SnSeS, sheet by r2SCAN+D3(BJ)-ATM → calculated band gap 1.21 eV
nickel silicide (Ni7Si4) (P-6m2, no. 187), Ga-for-Si substitution (GaSi) (11-fold site), 25% Ga doping by GGA-PBEsol → lattice constant a 3.857 Å, lattice constant c 9.743 Å, mean distance from the doped site to its 11 nearest neighbours 2.473 Å, change in volume per atom 2.336 %
B1 aluminum nitride by r²SCAN → bulk modulus 279 GPa [experiment: bulk modulus = 295 GPa (powder, diamond anvil cell equation of state)]
La8Te (P-62m), neutral La vacancy (13-fold site), 27-atom cell by GGA-PBEsol → mean outward shift of the defect site's first shell of neighbours -0.026 Å, largest shift of a host atom 0.218 Å
MnTe2 (Pa-3), (001) surface, 6.3 Å film by GGA-PBEsol → net moment 1.02 μB per atom
CdZnSe2 (P-4m2) by GGA-PBEsol → lattice constant a 4.127 Å, lattice constant c 5.924 Å
InGa3TeSe3 (P3m1) by r2SCAN+D3(BJ) → calculated widest gap near the Fermi level 0.216 eV, calculated gap between filled and empty levels 0.216 eV
Ta5Nb intermetallic (P2/m, no. 10), (100) face, t_film = 8.5 Å by GGA-PBEsol → mean distance to the nearest neighbour 2.694 Å, distance between the film's outermost nuclei 6.962 Å, shortest distance between two atoms 2.607 Å
TiCo5In2N2 (I4/mmm) by SevenNet-l3i5 (machine-learned potential) → shear modulus (Hill average) 54.87 GPa, Young's modulus (Hill average) 151.8 GPa, highest zone-centre vibration of the computed cell 642.4 cm⁻¹, energy of mixing from Ti3InN and Co3InN in the Pm-3m structure 7.215 meV/atom, Poisson's ratio (Hill average) 0.384, longitudinal speed of sound in a polycrystal 5.896 km/s
ZrSnS2Se2 (Pm), sheet, 2 layers by HSE (remark: doubtful: the gap is so narrow that the bands may be crossed or inverted) → calculated smallest direct gap 0.940 eV
(001) FeSi-type cobalt monosilicide surface, t_film = 6.6 Å by revPBE (remark: doubtful: it includes the strain energy of another functional's geometry) → surface energy 1.73 J/m²
Ni3PdSi4 (Pm) by GGA-PBE → energy of formation -0.46 eV per atom
BaCuF4 (Cmc21), (010) surface, 21.4 Å film by r²SCAN → largest spin moment on one atom 0.796 μB
lithium metagermanate (Li2GeO3) (Cmc21, no. 36), (100) face, t_film = 9.7 Å by LAK → electron affinity 1.94 eV
TaTi3Ge2Si6 (C2, no. 5) by GGA-PBE → energy of formation -0.48 eV per atom
FeCoNi (I4mm), Zn substituting for Ni, 11.1% Zn by GGA-PBEsol → density of states within about 0.4 eV of the Fermi level 1.114 states/eV per atom, spin polarisation near the Fermi level -48.66 %, net spin moment of the cell 41.01 μB, largest spin moment on one atom 2.450 μB